Simulation summary

KRbAu2 (Fm-3m), Ba substituting for Rb, 25% Ba by PBE+D3 → theoretical electronic gap between occupied and empty levels 0.000 eV
ordered Zr<sub>0.75</sub>Hf<sub>0.25</sub>O<sub>2</sub> (Amm2, orthorhombic), neutral V<sub>O</sub> (site 6 of 6), 24-atom supercell, referenced to the pure elements by DFT (PBE) → formation enthalpy 5.85 eV
NiSi (nickel monosilicide) (Pmmn, orthorhombic), (010) face, 9.9-Å-thick slab by DFT (PBE) → average nearest-neighbor distance 2.328 Å, film thickness t from the outermost nuclear positions 8.205 Å, minimum interatomic distance 2.287 Å
Ti2Cd (I4/mmm) by r2SCAN meta-GGA → electronic DOS in a window of about ±0.4 eV centered on the Fermi energy 0.665 states/eV per atom
ordered Hf<sub>0.5</sub>Zr<sub>0.5</sub>SiO<sub>4</sub> (Pm, monoclinic) by r²SCAN+D3(BJ) (remark: doubtful) → electron effective mass 1.96 m_0
C<sub>2</sub>TiW (R-3m, rhombohedral), (11-20) face, 6.0-Å-thick slab by DFT-LDA → theoretical bandgap energy 0.00 eV
Mo<sub>2</sub>W (Fmmm, orthorhombic), (001) face, 6.7-Å-thick slab by DFT (PBE) → theoretical bandgap energy 0.00 eV
C<sub>2</sub>SiW (P3m1, trigonal), neutral Si<sub>W</sub> (site 2 of 3), 48-atom supercell, referenced to the pure elements by PET-MAD-S 1.6 (machine-learned potential) → formation enthalpy -0.66 eV
Pt2NiTe3 (C2/m) by MACE-MPA-0 (machine-learned potential) → softest optical mode frequency at q = 0 (negative if unstable) 33.98 cm⁻¹
orthorhombic ruthenium diboride, (100) face, 4.3-Å-thick slab by DFT (PBEsol) (remark: doubtful) → electronic DOS in a window of about ±0.2 eV centered on the Fermi energy 0.456 states/eV per atom
MoPb<sub>2</sub> (P6<sub>4</sub>22, hexagonal), (0001) face, 7.6-Å-thick slab by revPBE (remark: doubtful: it includes the strain energy of another functional's geometry) → surface energy per unit area -0.01 J/m2
MgSe<sub>2</sub>Sn (P4/mmm, tetragonal) by DFT (PBE) (remark: doubtful: the cell and its end members may not have kept one structure) → enthalpy of mixing ΔH<sub>mix</sub> from the Fm-3m end members SnSe and MgSe 87.70 meV per atom
ordered InTe<sub>0.5</sub>Se<sub>0.5</sub> (R3m, rhombohedral) by HSE06@PBE → theoretical maximum bandgap in the neighbourhood of the Fermi energy 0.586 eV, theoretical electronic gap between occupied and empty levels 0.586 eV
C<sub>2</sub>N<sub>3</sub>Ti<sub>5</sub> (Immm, orthorhombic), (010) face, 4.3-Å-thick slab by DFT (PBE) → work function Φ 3.09 eV
elemental bismuth-I, (0001) face, 7.8-Å-thick slab by DFT-LDA (remark: doubtful) → work function Φ 4.39 eV; vs experimental value: Bi (α-As type, R-3m): work function 4.3 eV
ordered Mg<sub>0.25</sub>Cd<sub>0.75</sub>O (Cm, monoclinic), (010) face, 7.1-Å-thick slab by r2SCAN meta-GGA (remark: doubtful: it includes the strain energy of another functional's geometry) → surface energy per unit area 0.97 J/m2
chalcopyrite magnesium silicon arsenide by DFT (PBEsol) → formation energy from the elements -0.29 eV/atom
BiSeI (bismuth selenide iodide) (Pnma, orthorhombic) by r2SCAN meta-GGA → atomic volume 35.1 Å^3/atom; vs experimental value: volume 32.34 Å³/atom (293 K, diffraction)
bcc wolfram by r2SCAN meta-GGA → atomic volume 15.7 Å^3/atom; vs experimental value: volume 15.85 Å³/atom (298 K, diffraction)
LaSr, (11-20)-cut slab, ~12 Å thick, outermost Sr replaced by Na by revPBE → theoretical bandgap energy 0.00 eV
ordered Zr<sub>0.5</sub>Ti<sub>0.5</sub>PtSi (Pmn2<sub>1</sub>, orthorhombic), Sn<sub>Si</sub> (next to 4 Pt, 3 Ti and 2 Zr), sublattice concentration 1/8 by SCAN (remark: doubtful: it includes the strain energy of another functional's geometry) → substitution energy 1.79 eV
O<sub>6</sub>SbSn<sub>2</sub>Tl (Amm2, orthorhombic), (010) face, 5.8-Å-thick slab by optB88-vdW (remark: doubtful: it includes the strain energy of another functional's geometry) → surface energy per unit area 0.72 J/m2
LaPt<sub>3</sub>Zn<sub>2</sub> (Cmmm, orthorhombic) by DFT (PBEsol) → mean nearest-neighbour (NN) distance of platinum for a coordination number of 6 2.671 Å
O<sub>5</sub>TaV (P2<sub>1</sub>/m, monoclinic) by r2SCAN meta-GGA (remark: doubtful: it includes the strain energy of another functional's geometry) → formation energy from the elements -2.72 eV/atom
InSe (Pnnm), (001) surface, 4.1 Å film by MACE-MPA-0+D3(BJ) (machine-learned potential) → surface energy per unit area 0.27 J/m2
hexagonal cadmium(II) telluride, with +1.6% equibiaxial strain applied parallel to (0001) by PW91 → theoretical maximum bandgap in the neighbourhood of the Fermi energy 0.811 eV, theoretical electronic gap between occupied and empty levels 0.811 eV; vs experimental value: CdTe (P63mc): band gap 1.47 eV (film, UV-Vis absorption)
GePdPtSi (P2<sub>1</sub>/m, monoclinic), (010) face, 7.2-Å-thick slab by r2SCAN meta-GGA (remark: doubtful: it includes the strain energy of another functional's geometry) → surface energy per unit area 1.39 J/m2
C (carbon) (R-3m, rhombohedral), Ga<sub>C</sub>, +0.5% biaxial strain in the (111) plane, 1/32 doping by DFT (PBEsol) → substitution energy 7.70 eV
CoGePtSi (P2<sub>1</sub>, monoclinic), (001) face, 16.5-Å-thick slab by revPBE → electronic DOS in a window of about ±0.2 eV centered on the Fermi energy 0.392 states/eV per atom
NbSe<sub>2</sub> (niobium(IV) selenide) (P6<sub>3</sub>/mmc, hexagonal), 2D sheet, layer count 2 by PBE+D3(BJ) → electronic DOS in a window of about ±0.2 eV centered on the Fermi energy 0.745 states/eV per atom
PbCl2-type calcium difluoride, (010) face, 5.5-Å-thick slab by PET-MAD-S 1.6+D3(BJ) (machine-learned potential) → surface energy per unit area 0.90 J/m2; vs experimental value: CaF2 (Fm-3m): surface energy 0.45 J/m² (298 K)
stannite-type Cu<sub>2</sub>GeTe<sub>4</sub>Zn, neutral Cu<sub>Ge</sub>, -0.5% biaxial strain in the (001) plane of the ordered structure, 32-atom supercell, referenced to the pure elements by DFT (PBEsol) → formation enthalpy 0.44 eV